| formula | space group | case | method | volume [Å³/atom] | measured |
|---|---|---|---|---|---|
| hexagonal MgMoN2 | P6_3/mmc | - | LDA | 10 | volume 9.68 Å³/atom (298 K, diffraction) |
| orthorhombic tridymite (SiO2) | C2221 | - | PBE | 16 | volume 15.08 Å³/atom (diffraction) |
| hcp Co | P63/mmc | - | PBEsol | 10 | volume 11.07 Å³/atom (diffraction) |
| monoclinic ordered Mg0.5Zn0.5O | Cm | - | PBE | 12 | - |
| rhombohedral vanadium diselenide (VSe2) | R-3m | - | PBE+D3(BJ) | 19 | - |
| La2GaAlO6 | P4/mcc | - | PBEsol | 11 | - |
| hexagonal La2SnN2S2 | P-6m2 | 2 GPa | PBE | 20 | - |
| FeCo2 | P-6m2 | +1.2% biaxial strain in the (0001) plane | PET-OMat-S (machine-learned potential) | 10 | - |
| trigonal GeSi5C6 | P3m1 | ε_[11-20] = +1.5%, uniaxial | GFN1-xTB (tight binding) | 12 | - |
| hcp Ru | P63/mmc | +0.75% biaxial strain in the (0001) plane | PBEsol | 13 | unstrained Ru (P63/mmc): volume 13.55 Å³/atom (diffraction) |
| ReO3-type tungsten(VI) oxide | - | - | SevenNet-l3i5 (machine-learned potential) | 14 | WO3 (P21/c): volume 13.24 Å³/atom (diffraction) |
| orthorhombic HoCoGa | Pnma | - | PBE | 18 | - |
| orthorhombic HfTaTiO6 | Imm2 | - | SevenNet-0 (machine-learned potential) | 10 | - |
| tetragonal ordered Cd0.5Hg0.5Te | P-4m2 | - | PET-OMAD-S (machine-learned potential) | 34 | - |
| hexagonal VMoS2Se2 | P-6m2 | +0.8% (0001) biaxial strain | PBE+D3(BJ) | 18 | - |
| rocksalt sodium bromide | Fm-3m | +4.5% (001) biaxial strain | PET-OMat-S (machine-learned potential) | 29 | unstrained NaBr (Fm-3m): volume 26.65 Å³/atom (305 K, diffraction) |
| Pt2In3Ga | P-4m2 | - | PET-OMAD-S (machine-learned potential) | 21 | - |
| orthorhombic chlorine trifluoride (ClF3) | Cmc2_1 | - | PET-OMAD-S+D3(BJ) (machine-learned potential) | 16 | ClF3 (P21/c): volume 16.09 Å³/atom (diffraction) |
| IrCoSi4 | R-3m | at 1.5 GPa | PET-OMat-S (machine-learned potential) | 14 | - |
| tetragonal Co2IrPd2Si5 | P4mm | - | PBEsol | 12 | - |
| rhombohedral In2NSb | R3m | - | PBE | 25 | - |
| hexagonal Co3Pd | P-6m2 | - | EAM (force field) | 12 | - |
| monoclinic CoPdNi2Si8 | Cm | 6 GPa | PET-OMat-S (machine-learned potential) | 13 | - |
| cubic PbSrHfNbO6 | F-43m | - | WC | 14 | - |